Computed values

Formula & Symmetry & Case & Theory & Result & experimental value \\
\hline
X1-lutetium oxyorthosilicate & - & biaxial ε$_{∥}$ = -2.25%, (001) plane & DFT (PBE) & length of lattice vector a 8.923 Å; unit cell dimension b 6.448 Å; unit cell dimension c 6.833 Å; volumetric mass density 7.793 g cm⁻³; average nearest-neighbour interatomic distance 1.837 Å; minimum distance from Si to its nearest neighbors 1.623 Å & Lu2SiO5 (P21/c): a = 8.987, b = 6.706, c = 6.595 Å (X-ray diffraction, on the paper's own axes); unstrained Lu2SiO5 (C2/c): density 7.4 g/cm³ (298 K, Ce-activated) \\
V$_{2}$Co$_{2}$O$_{3}$F$_{9}$ & No. 5 & - & PBE+U & length of lattice vector a 9.259 Å; unit cell dimension b 5.299 Å; unit cell dimension c 9.097 Å; β (conventional cell) 106.6 degrees & - \\
Pb$_{2}$MgS$_{2}$Se & No. 164 & - & DFT (PBEsol) & length of lattice vector a 4.033 Å; unit cell dimension c 10.10 Å; volumetric mass density 6.788 g cm⁻³; average nearest-neighbour interatomic distance 2.829 Å; minimum distance from Pb to its nearest neighbors 2.951 Å; maximum first-shell Pb–neighbour separation r$_{max}$ 2.997 Å & - \\
K2Zn6O7 & P42/mnm & - & r2SCAN meta-GGA & length of lattice vector a 10.85 Å; unit cell dimension c 3.326 Å; volumetric mass density 4.944 g cm⁻³; average nearest-neighbour interatomic distance 2.039 Å & - \\
ordered WSe$_{1.5}$Te$_{0.5}$ & - & freestanding sheet, uniaxial strain of +3% in the sheet plane, transverse to the shortest primitive vector & DFT (PBEsol) & length of lattice vector a 3.309 Å; unit cell dimension b 5.918 Å; average nearest-neighbour interatomic distance 2.557 Å; thickness d from the bottommost to the topmost atom 3.520 Å; minimum distance from W to its nearest neighbors 2.526 Å; maximum first-shell W–neighbour separation r$_{max}$ 2.721 Å & - \\
Ga$_{3}$V$_{3}$N$_{8}$ & No. 174 & - & DFT (PBEsol) & length of lattice vector a 8.136 Å; unit cell dimension c 3.136 Å; volumetric mass density 4.379 g cm⁻³; average nearest-neighbour interatomic distance 1.789 Å; minimum distance from N to its nearest neighbors 1.731 Å; maximum first-shell N–neighbour separation r$_{max}$ 1.988 Å & - \\
Hf$_{2}$ZrS$_{6}$ & No. 164 & - & PBE+D3(BJ) & length of lattice vector a 3.615 Å; unit cell dimension c 17.22 Å; volumetric mass density 5.457 g cm⁻³; average nearest-neighbour interatomic distance 2.546 Å; minimum distance from S to its nearest neighbors 2.544 Å; maximum first-shell S–neighbour separation r$_{max}$ 2.551 Å & - \\
Ni$_{2}$PI & No. 8 & biaxial ε$_{∥}$ = +1.2%, (001) plane & DFT (PBE) & length of lattice vector a 6.600 Å; unit cell dimension b 3.759 Å; unit cell dimension c 6.047 Å; volumetric mass density 6.175 g cm⁻³; average nearest-neighbour interatomic distance 2.331 Å; minimum distance from I to its nearest neighbors 2.527 Å & - \\